crystal, symmetry, system, theory, result, lab value
Pd4Ni, No. 87, -, DFT-r2SCAN, net magnetic moment 0.49 μB/atom, -
LuCuS2, Pnma, -, DFT-HSE06, volume 20.1 Å³/atom, volume 20.06 Å³/atom (diffraction)
Zr2Sc7N6, No. 162, neutral N vacancy (VN), r2SCAN+rVV10, change of the net moment by a vacancy 0.76 μB, -
ScBaKPoO6, No. 166, -, DFT-r2SCAN, net magnetic moment 0.00 μB/atom, -